{"formula": "AlGa2InO6", "sg": "R3", "xc": "r²SCAN+D4", "calculated maximum bandgap in the neighbourhood of the Fermi energy [eV]": 3.072, "calculated energy gap between occupied and unoccupied states [eV]": 3.072}
{"formula": "Ga2SbBi", "sg": "R3m", "case": "neutral vacant gallium site (next to 3 Bi and 1 Sb), 28-atom cell", "xc": "GGA-PBE", "density of electronic states g(E) within roughly 0.4 eV on either side of the Fermi level [states/eV per atom]": 0.290}
{"formula": "ReMoSe4", "sg": "Cm", "case": "atomically thin sheet, 1 layer", "xc": "GGA-PBE", "electron work function [eV]": 4.26}
{"formula": "L10 PtPd", "xc": "GGA-PBE", "ρ [g/cc]": 16.26, "mean nearest-neighbour distance [Å]": 2.789, "average distance from Pt to its 12 nearest neighbors [Å]": 2.792, "average distance from Pd to its 12 nearest neighbors [Å]": 2.792}
{"formula": "Ga2IrLi", "sg": "I4/mmm", "case": "neutral iridium-on-lithium antisite defect, under +1.5% of biaxial strain in the (001) plane, 32-atom cell", "xc": "SCAN", "density of electronic states g(E) within roughly 0.4 eV on either side of the Fermi level [states/eV per atom]": 0.300}
{"formula": "GeC3", "sg": "P-4m2", "case": "neutral Ge vacancy, 32-atom cell", "xc": "GGA-PBE", "mean outward relaxation of the nearest neighbours around the defect [Å]": -0.215, "maximum host-atom displacement [Å]": 0.409}
{"formula": "1T-tin disulfide", "xc": "PET-OMAD-S (machine-learned potential)", "remark": "doubtful: it includes the strain energy of another functional's geometry", "E_form [eV atom⁻¹]": -0.44, "experimental value": "formation enthalpy -150 kJ/mol (298 K, thermochemical tables)"}
{"formula": "Ge2SbGaTe5", "sg": "P3m1", "case": "neutral vacant germanium site (site 1 of 2), 36-atom cell", "xc": "rVV10", "mean outward relaxation of the nearest neighbours around the defect [Å]": -0.046, "maximum host-atom displacement [Å]": 0.624}
{"formula": "FeCo (11-20) surface", "sg": "R-3m", "case": "3.7 Å film", "xc": "GGA-PBEsol", "remark": "doubtful", "density of electronic states g(E) within roughly 0.2 eV on either side of the Fermi level [states/eV per atom]": 1.143, "spin polarisation of the electronic states near the Fermi level [%]": -67.72}
{"formula": "FeMn3Te4", "sg": "P-3m1", "xc": "GGA-PBEsol", "E_form [eV atom⁻¹]": -0.02}
{"formula": "ordered Mg0.8Zn0.2O", "sg": "Immm", "xc": "rigid-ion Morse (force field)", "GH [GPa]": 103.1, "Young's modulus (Voigt–Reuss–Hill average) [GPa]": 257.8, "Poisson's ratio (Hill)": 0.251, "isotropic aggregate VP [km/s]": 8.515, "shear sound speed (polycrystalline) [km/s]": 4.913, "ΘD (elastic) [K]": 768.6}
{"formula": "rocksalt aluminum arsenide (0 0 1) surface", "sg": "Fm-3m", "case": "13.1 Å film", "xc": "PET-OMAD-S (machine-learned potential)", "specific surface energy [J m⁻²]": 0.49}
{"formula": "zincblende gallium phosphide", "case": "tellurium on the phosphorus site, 1 in 16", "xc": "PET-OMat-S (machine-learned potential)", "substitution energy [eV]": 0.71}
{"formula": "wurtzite AlN", "sg": "P63mc", "case": "(10-10) surface, 21.4 Å film", "xc": "HSE06@PBE", "calculated electronic band gap [eV]": 4.08, "experimental value": "bulk AlN (2H, P63mc): band gap 6.2 eV (300 K)"}
{"formula": "GaInO3", "sg": "R32", "case": "neutral vacant gallium site, 40-atom cell, from the pure elements", "xc": "GGA-PBE", "defect formation energy [eV]": 8.80}
{"formula": "TiNiSi2", "sg": "Pmmn", "xc": "RPBE", "E_form [eV atom⁻¹]": -0.46}